[DFT (PBE)] MnRhNiSi in F4̄3m, #216: ΔEf = -0.39 eV/atom
[DFT (PBE)] trigonal Se in P3₂21, #154, (112̄0)-plane biaxial strain: +1%: calculated Eg = 0.37 eV [lab value: unstrained Se (hexagonal selenium, P3121): band gap = 1.8 eV (quoted experimental value)]
[rev-vdW-DF2] Y₂Se₃ in Pnma, #62, (001)-plane biaxial strain: +1%: hole effective mass mh* harmonically averaged over directions = 0.485 m_0, E_strain = 1.788 meV per atom, mean biaxial stress (tension positive) = 1.194 GPa
[DFT (PBE)] VSe in Cmcm, #63: maximum site-projected spin moment = 2.029 μ_B
[DFT (PBE)] Y₄Al₄Ge₃Si in Amm2, #38 (remark: doubtful: it includes the strain energy of another functional's geometry): ΔEf = -0.66 eV/atom
[HSEsol] cubic GeTe: calculated smallest valence-to-conduction band gap at the same k-point = 0.590 eV
[PET-OMat-S+D3(BJ) (machine-learned potential)] InGa₃Al₂N₆ in Cm, #8, (001)-plane biaxial strain: -1%: atomic volume = 11.6 Å³ per atom
[SevenNet-0 (machine-learned potential)] DyScTe₂ in R3̄m, #166: bulk modulus K = 60 GPa
[DFT (PBEsol)] Li₂WO₄ in Fd3̄m, #227, (001)-plane biaxial strain: -1.2%: wavenumber of the lowest-lying optical phonon at the Brillouin zone centre (negative if imaginary) = 96.31 cm-1, ε∞ (isotropic average) = 3.453
[DFT (PBE)] willemite-II Si₃N₄, uniaxial ε_[001] = +2%, ε⊥ = 0: E_strain = 4.323 meV per atom, uniaxial stress σ (positive in tension) = 7.293 GPa
[DFT (r2SCAN)] HfZrTa2Si4 in Pm (remark: doubtful: it includes the strain energy of another functional's geometry): ΔEf = -0.66 eV/atom
[DFT (PBE)] Al₂AsSb in R3m, #160: atomic volume = 26.8 Å³ per atom
[DFT (r2SCAN)] ScB₂ in P6/mmm, #191, in the YB₂ lattice: DOS within ~0.2 eV of EF = 0.341 states/eV per atom, Fermi-surface average of vF = 5.767 10⁵ m/s
[HSEsol] WMoSe4, sheet (remark: doubtful: the step to a band edge, which was taken from another method's bands, may not hold here): electron affinity = 5.14 eV
[SevenNet-0+D3(BJ) (machine-learned potential)] HfNbO4 in C2/m: atomic volume = 14.1 Å³ per atom
[PET-OMAD-S (machine-learned potential)] NaLiS₂ in P6₃/mmc, #194: C44 = 3.19 GPa
[PET-MAD-S 1.6 (machine-learned potential)] PtSi₂C₂Sn in P3m1, #156: atomic volume = 13.7 Å³ per atom
[DFT (PBE)] Pt₃NiGeSi₃ in Pm, #6, (001)-plane biaxial strain: -0.8%: lattice constant a = 5.500 Å, cell length b = 3.563 Å, unit cell dimension c = 6.090 Å, density = 11.14 g/cm³, average distance from each atom to its closest neighbor = 2.395 Å, shortest Pt nearest-neighbour distance = 2.359 Å
[PW91] NbMoAl₁₀ in R3̄, #148: DOS within ~0.4 eV of EF = 0.223 states/eV per atom
[MACE-MPA-0 (machine-learned potential)] cubic Li₃Bi (remark: without LO-TO splitting): maximum zone-center phonon frequency (no LO-TO splitting) = 320 cm-1
[DFT (r2SCAN)] Pb3HfTi2O9 in Cmmm: ΔEf = -2.65 eV/atom
[DFT (PBEsol)] GaInN₂ in R3̄m, #166, (0001)-plane biaxial strain: -3.6%: strain perpendicular to the (0001) plane = 1.736 %
[DFT (PBE)] δ-HAlO₂ in Pmn2₁, #31, at 5 GPa: ε(0) = 10.4
[PET-OMAD-S+D3(BJ) (machine-learned potential)] In₂GaAs₃ in Imm2, #44, in the In₂GaP₃ lattice: wavenumber of the lowest-lying optical phonon at the Brillouin zone centre (negative if imaginary) = 22.26 cm-1